{"formula": "NiReAs", "sg": "F4̄3m", "xc": "PBEsol", "ρ_calc [g/cm^3]": 12.08, "mean nearest-neighbour distance [Å]": 2.426, "unit-cell edge length a [Å]": 5.603, "avg. NN distance at the As site (4 neighbors) [Å]": 2.426}
{"formula": "Ni4GeSi3", "sg": "R3", "xc": "PBE", "elastic stiffness constant C33 [GPa]": 218.2, "elastic stiffness constant C44 [GPa]": 23.18}
{"formula": "ordered ZnS₀.₇₅Se₀.₂₅", "sg": "Pm", "case": "under uniaxial strain of +1.5% in the [001] direction", "xc": "HSE06@PBE", "calculated electronic band gap [eV]": 2.8}
{"formula": "Hf₂MgO₅", "sg": "Cmcm", "xc": "SevenNet-0 (machine-learned potential)", "compression modulus [GPa]": 141}
{"formula": "SrV2GeO6", "sg": "Cc", "xc": "PBE+U", "total magnetic moment per atom [Bohr magnetons per atom]": 0.4}
{"formula": "Ca2TiSnO6", "sg": "Fm-3m", "xc": "AM05", "remark": "doubtful", "hole effective mass (harmonic mean over directions) [m_e]": 1.125}
{"formula": "SnPdPtSi", "sg": "Pmc2₁", "xc": "RPBE", "calculated electronic band gap [eV]": 0.0}
{"formula": "Si₄Ge₃C", "sg": "P4̄3m", "case": "under uniaxial strain of -1% in the [111] direction", "xc": "PET-OMAD-S (machine-learned potential)", "E_strain [meV/atom]": 0.571, "σ_uniaxial (tensile > 0) [GPa]": -1.206}
{"formula": "Pb2ZrTiO6", "sg": "P4mm", "case": "-3.6% biaxial strain in the (110) plane", "xc": "HSEsol", "calculated Eg^dir [eV]": 3.655}
{"formula": "PbGeCO₆", "sg": "P2", "case": "at 2.5 GPa", "xc": "SevenNet-0+D3(BJ) (machine-learned potential)", "V/N [Å³/atom]": 13}
{"formula": "ferroelectric orthorhombic zirconia", "case": "biaxially strained by -3% in the (001) plane", "xc": "rigid-ion Morse (force field)", "V/N [Å³/atom]": 11, "lab value": "unstrained ZrO2 (Pca21): volume 11.28 Å³/atom (diffraction)"}
{"formula": "AlGa₃In₂N₆", "sg": "Cm", "case": "under biaxial strain of +2.4% in the (100) plane, other dimensions fixed", "xc": "PBE", "mean nearest-neighbour distance [Å]": 2.007, "shortest center-to-vertex distance in the N coordination polyhedron [Å]": 1.956, "longest N–X distance (X = first-shell neighbor) [Å]": 2.226}
{"formula": "Cu2CdSnO4", "sg": "P-3m1", "case": "+0.8% biaxial strain in the (11-20) plane", "xc": "r2SCAN", "relative change in the (112̄0) interplanar spacing [%]": -0.919}
{"formula": "Pd₆PtFe", "sg": "P4/mmm", "case": "with the lattice vectors of FePtNi₆", "xc": "LDA", "total magnetic moment per atom [Bohr magnetons per atom]": 0.5}
{"formula": "In2GaPAs2", "sg": "P-4m2", "xc": "PET-MAD-S 1.6+D3(BJ) (machine-learned potential)", "V/N [Å³/atom]": 25}
{"formula": "Ba2F2ClI", "sg": "P4mm", "case": "+1% uniaxial strain along [110], other dimensions held", "xc": "HSE06@PBE", "calculated Eg^dir [eV]": 5.519}
{"formula": "lithium niobate-type magnesium titanate", "xc": "PBEsol", "lowest zone-center optical phonon frequency (negative if imaginary) [cm^-1]": 241.6}
{"formula": "VTlC₂", "sg": "R3m", "xc": "PBE", "calculated electronic band gap [eV]": 0.4}
{"formula": "R8 germanium", "xc": "PW91", "remark": "doubtful: it includes the strain energy of another functional's geometry", "E − E_lonsdaleite [meV/atom]": 128.7}
{"formula": "TaSbO₅", "sg": "Pm", "xc": "r2SCAN", "CBM effective mass [m_e]": 0.47}
{"formula": "ordered Mg₀.₅Zn₀.₅GeO₂", "sg": "Cm", "xc": "PBEsol", "hole effective mass (harmonic mean over directions) [m_e]": 0.794, "E − E(Pm order, 50% unlike pairs) [meV/atom]": -23.12}
{"formula": "Cu6AlGe", "sg": "Pmm2", "xc": "PET-OMAD-S (machine-learned potential)", "compression modulus [GPa]": 132}
{"formula": "ScBi2FeO6", "sg": "C2/m", "xc": "vdW-DF-cx", "mean density of states in a window of roughly ±0.2 eV centred on EF [states/eV per atom]": 0.477, "electron spin polarization in an energy window around EF [%]": -76.98, "largest atomic spin magnetic moment [Bohr magnetons]": 2.243}
{"formula": "B11 ZrAg", "sg": "P4/nmm", "case": "-0.5% biaxial strain in the (100) plane", "xc": "PBEsol", "remark": "without LO-TO splitting", "highest optical phonon frequency at Γ [cm^-1]": 215}
{"formula": "ordered FeNi₂Ge₀.₅Si₀.₅", "sg": "P4/mmm", "xc": "r2SCAN", "mean density of states in a window of roughly ±0.2 eV centred on EF [states/eV per atom]": 0.594, "electron spin polarization in an energy window around EF [%]": -38.31, "largest atomic spin magnetic moment [Bohr magnetons]": 2.773}
{"formula": "ordered SnPtS₃.₅Se₀.₅", "sg": "P3m1", "xc": "HSE06", "calculated electronic band gap [eV]": 1.2}
{"formula": "zirconium diselenide (ZrSe₂)", "case": "free-standing 2D crystal, with the lattice vectors of TiSe₂", "xc": "PBE", "calculated electronic band gap [eV]": 0.0}
{"formula": "vanadium(III) oxychloride (VOCl)", "case": "free-standing 2D crystal, -2.4% equibiaxial in-plane strain", "xc": "PBEsol", "mean density of states in a window of roughly ±0.2 eV centred on EF [states/eV per atom]": 0.974, "electron spin polarization in an energy window around EF [%]": 100, "largest atomic spin magnetic moment [Bohr magnetons]": 1.853, "E_strain [meV/atom]": 11.25, "mean in-plane 2D stress (positive = tensile) [N/m]": -2.496}
{"formula": "Ga2AlAsSb2", "sg": "P3m1", "xc": "MACE-MPA-0 (machine-learned potential)", "V/N [Å³/atom]": 27}
{"formula": "Ni₂H", "sg": "R3̄m", "case": "under uniaxial strain of +1% in the [0001] direction", "xc": "LDA", "total magnetic moment per atom [Bohr magnetons per atom]": 0.1}
{"formula": "AuIn₄Sb₅", "sg": "R3m", "xc": "PET-OMat-S (machine-learned potential)", "remark": "without LO-TO splitting", "highest optical phonon frequency at Γ [cm^-1]": 164}
{"formula": "NbTaO₅", "sg": "Pmm2", "xc": "PBEsol", "calculated Eg^dir [eV]": 2.581}